Calculations on mercury telluride (HgTe) in P4_2/mnm with PBEsol yield an average volume per atom of 36.5 A^3/atom. Experimentally, HgTe (F-43m) has a volume of 34.01 Å³/atom (diffraction).
With PBEsol, we obtain for In4GaP4Sb in Imm2 an average volume per atom of 25.9 A^3/atom.
With AM05, we obtain for PdInBi in P6_3mc an average volume per atom of 23.9 A^3/atom.
With PBEsol, we obtain for CsLi2Bi in Pmmn an average volume per atom of 32.4 A^3/atom.
Calculations on BaAl2Te4 in Cccm with r²SCAN+D4 yield an average volume per atom of 35.5 A^3/atom. Experiment gives BaAl2Te4 (P4/nbm) a volume of 34.77 Å³/atom (diffraction).
Calculations on ZnCd4S2Se3 in R3m (biaxial ε∥ = +1%, (0001) plane) with PBEsol yield an average volume per atom of 25.9 A^3/atom.
With PET-OMAD-S (machine-learned potential), we obtain for CdHg2Se3 in P3m1 an average volume per atom of 28.6 A^3/atom.
With r2SCAN, we obtain for Ba2CrSbO6 in Fm-3m an average volume per atom of 13.1 A^3/atom.